Calculated properties

* C4 Ta3 W1 (space group No. 2), C2/m ordering, 42% unlike pairs: LDA cell parameter a 3.098 Å, lattice parameter b 5.362 Å, lattice parameter c 5.380 Å, density ρ 15.27 g/cm^3, mean nearest-neighbour distance 2.179 Å
* Cr1 Ge3 La1 (space group No. 194): PBEsol magnetic moment per atom 0.24 μB/atom [lab value: saturation moment per atom 0.25 μB (hexagonal)]
* Hf2 Li1 (space group No. 139), lattice fixed to that of Hf2Ag: PBEsol (remark: without LO-TO splitting) highest optical phonon frequency at Γ 388 cm-1
* Bi2 Mn1 S2 Te2, nanosheet: PBE maximum spin magnetic moment on a single atom 4.255 μB
* hexagonal BaVS3: PBE cell parameter a 6.724 Å, lattice parameter c 5.708 Å, density ρ 4.226 g/cm^3, mean nearest-neighbour distance 2.574 Å [lab value: a = 6.719, c = 5.619 Å (diffraction), density 4.28 g/cm³ (hexagonal, X-ray diffraction)]
* TiO2 (space group P3221): PET-MAD-S 1.6 (machine-learned potential) atomic volume 19.7 Å3/atom [lab value: TiO2 (P42/mnm): volume 10.41 Å³/atom (diffraction)]
* 4H-ZnS, initial symmetry P63mc, configuration 2: HSE06@PBE calculated band gap Eg 3.18 eV [lab value: band gap 3.85 eV (4H)]
* As4 Ge3 (space group No. 159): PBEsol atomic volume 24.3 Å3/atom
* In4Se (space group P-421c), on the lattice of In4S: PBEsol mean nearest-neighbour distance 2.949 Å, mean bond length between the Se site and its 8 nearest neighbours 2.951 Å
* Cu4 Nb5 Si4 (space group No. 87): r2SCAN density of states within about 0.4 eV of the Fermi energy 0.316 states/eV per atom
* Cd1 Ge2 O7 Sn1 (space group No. 5), -1.6% isotropic strain within the (001) plane: r²SCAN+rVV10 hole conductivity effective mass (directional harmonic mean) 2.244 m₀, E_strain 3.962 meV/atom, average in-plane stress (tensile positive) -2.780 GPa
* C2 Hf1 Nb1 (space group No. 123): LDA atomic volume 11.4 Å3/atom
* ordered Sr0.5Ca0.5TiO3 (space group No. 123): PET-OMat-S (machine-learned potential) atomic volume 12.0 Å3/atom
* Co3 N1 Zn1 (space group No. 221): PBE (remark: without LO-TO splitting) highest optical phonon frequency at Γ 580 cm-1
* Cr1 N2 Ti1 (space group No. 123): PBE elastic constant C12 174.9 GPa, elastic constant C13 103.5 GPa, elastic constant C33 587.7 GPa, elastic constant C44 126.7 GPa, maximum spin magnetic moment on a single atom 2.431 μB, polycrystalline Poisson's ratio ν (Hill average) 0.237
* LiOH (space group R3m): PBE0 calculated band gap Eg 7.51 eV
* Mo1 P2 Zr1 (space group No. 44), +0.5% axial strain in the [001] direction: optB88-vdW density of states within about 0.2 eV of the Fermi energy 0.318 states/eV per atom, E_strain 0.287 meV/atom, σ (uniaxial, tension positive) 0.875 GPa
* ordered Si0.5Ge0.5 (space group No. 186): Tersoff (force field) (remark: without LO-TO splitting) highest optical phonon frequency at Γ 506 cm-1 [lab value: Si0.5Ge0.5 (diamond-type random alloy, Fd-3m): highest zone-centre phonon 490 cm⁻¹ (film, 300 K, Raman scattering)]
* B3 AlP: GLLB-SC effective mass of electrons 0.34 m₀
* rutile WO2 (space group P42/mnm): PBE elastic constant C33 505.6 GPa, elastic constant C44 151.7 GPa, polycrystalline Poisson's ratio ν (Hill average) 0.277
* O6 Pb1 Sn1 Sr1 Ti1 (space group No. 82), -0.75% isotropic strain within the (100) plane: LDA atomic volume 12.1 Å3/atom
* F10 Hf1 Sn3 (space group No. 47): PBE atomic volume 14.1 Å3/atom
* Ga1 N3 Sc1 Y1 (space group No. 156): PBE (remark: doubtful: it includes the strain energy of another functional's geometry) E_form -1.16 eV/atom
* Ga2TeSe (space group R3m), -1.5% biaxial strain in the (0001) plane: GW (G0W0 from PBE) calculated band gap Eg 1.15 eV [lab value: GaTe0.5Se0.5 (alloy, monoclinic, C2/m): band gap 1.8 eV (nanostructure, photoluminescence)]
* Al1 Cu1 (space group No. 221): r2SCAN density of states within about 0.2 eV of the Fermi energy 0.290 states/eV per atom, Fermi velocity averaged over the Fermi surface 9.106 10⁵ m/s
* Hf1 S4 Sn1 (space group No. 74): PBE (remark: doubtful) hole conductivity effective mass (directional harmonic mean) 0.451 m₀
* O8 Si1 Ti3 (space group No. 12): LDA (remark: doubtful: it includes the strain energy of another functional's geometry) E_form -3.31 eV/atom
* Ba1 Mn3 O4 (space group No. 167): r2SCAN magnetic moment per atom 0.00 μB/atom
* Co1 Ge2 Na2 O6 (space group No. 43): PBE+U E_form -2.01 eV/atom
* O6 Sn1 Sr2 Zr1 (space group No. 25): PBEsol (remark: doubtful) hole conductivity effective mass (directional harmonic mean) 1.354 m₀
* Sr2NbTiO6 (space group I4/m): PBEsol calculated band gap Eg 0.00 eV
* Se1 Sn1 Te1 Zn1 (space group No. 156): PBEsol+U+SOC (remark: doubtful) hole conductivity effective mass (directional harmonic mean) 0.455 m₀